## RhCu$_{2}$Ga (P4/mmm, No. 123)
PET-MAD-S 1.6 (machine-learned potential) results
shear modulus (Hill average): 71.61 GPa
Young's modulus (Hill average): 186.8 GPa
elastic constant C11: 220.6 GPa
elastic constant C12: 156.6 GPa
elastic constant C13: 114.2 GPa
elastic constant C33: 223.2 GPa

## Pb$_{4}$SSe$_{3}$ (R$\bar{3}$m, No. 166)
DFT (PBEsol) results
formation energy: -0.54 eV/atom

## Cs$_{2}$CaI$_{4}$ (I4/mmm, No. 139), (001) plane strained biaxially by -0.8%
DFT (PBEsol) results
energy relative to the unstrained cell: 0.582 meV/atom
mean in-plane stress, positive in tension: -0.243 GPa

## Fe$_{8}$Co$_{2}$InSn (I4/mmm, No. 139)
DFT (PBEsol) results
remark: without LO-TO splitting
highest zone-center phonon: 298 cm-1

## Ca$_{2}$IrCdC (P4/mmm, No. 123)
HSE06 hybrid DFT results
formation energy: -0.33 eV/atom

## Al$_{2}$Se$_{5}$ (I4/m, No. 87), (001) plane strained biaxially by -1%
DFT (PBEsol) results
remark: without LO-TO splitting
highest zone-center phonon: 399 cm-1

## InGa3S2Se4 (Cm)
r2SCAN meta-GGA results
electron effective mass: 0.26 m_e

## Be3Cd5S8 (R3m)
HSE06 hybrid DFT results
calculated band gap: 2.64 eV

## TaAu (P4/mmm, No. 123)
EAM (force field) results
remark: doubtful: it relaxed to a cell whose proportions differ from the given one's by over 8%
volume: 17.9 Å³/atom

## Ru$_{3}$Ni$_{3}$Ge$_{2}$Si (P$\bar{6}$2m, No. 189)
MACE-MPA-0 (machine-learned potential) results
bulk modulus: 204 GPa

## Cu$_{3}$InSb$_{2}$ (I4/mmm, No. 139)
TM results
calculated band gap: 0.00 eV

## Cs2Bi2O5 (P1)
r2SCAN meta-GGA results
static dielectric constant: 10.5

## IrPS (P213)
r²SCAN0 results
volume: 14.9 Å³/atom

## Hg$_{4}$Se$_{3}$Te (R3m, No. 160)
BEEF-vdW results
calculated band gap: 0.00 eV

## RbKPdBr$_{2}$Cl$_{2}$ (P2/m, No. 10)
AM05 results
transverse speed of sound in a polycrystal: 1.472 km/s
elastic Debye temperature: 151.1 K

## TiCu$_{2}$Pt$_{2}$ (I4/mmm, No. 139)
r2SCAN meta-GGA results
remark: without LO-TO splitting
highest zone-center phonon: 281 cm-1

## indium (Cmcm, No. 63)
vdW-DF-C09 results
density of states within about 0.2 eV of the Fermi level: 0.456 states/eV per atom
Drude plasma energy (mean over directions): 9.747 eV
resistivity times mean free path, ρλ (mean over directions): 7.781 10⁻¹⁶ Ω m²
energy relative to the I4/mmm structure: 3.35 meV/atom
experiment: In (I4/mmm): plasma energy 10.9 eV (unrestricted Drude plus two-Lorentz fit)

## ZrTiS$_{2}$Se$_{2}$ (P3m1, No. 156)
PBEsol+DMFT results
largest lasting moment of a d shell in the paramagnet: 0.056 μB
largest instantaneous moment of a d shell: 1.437 μB

## nickel disulfide (P$\bar{3}$m1, No. 164)
DFT-LDA results
density of states within about 0.2 eV of the Fermi level: 0.435 states/eV per atom
mean Fermi velocity: 4.005 10⁵ m/s

## SnBi$_{2}$Se$_{2}$Te$_{2}$ (R3m, No. 160), (0001) plane strained biaxially by -1.6%
rVV10 results
volume: 32.2 Å³/atom

## delafossite ScCuO$_{2}$ (R$\bar{3}$m, No. 166)
AM05 results
remark: doubtful: it includes the strain energy of another functional's geometry
formation energy: -2.32 eV/atom

## ZrV$_{2}$S$_{4}$Se$_{2}$ (P$\bar{3}$m1, No. 164)
r²SCAN+rVV10 results
magnetic moment: 0.23 μB/atom

## Te$_{2}$O$_{3}$F$_{2}$ (P$\bar{1}$, No. 2), (001) plane strained biaxially by +1%
rVV10 results
calculated smallest direct gap: 3.163 eV

## CsAgCaTe$_{2}$ (I$\bar{4}$m2, No. 119)
mBEEF results
formation energy: -1.17 eV/atom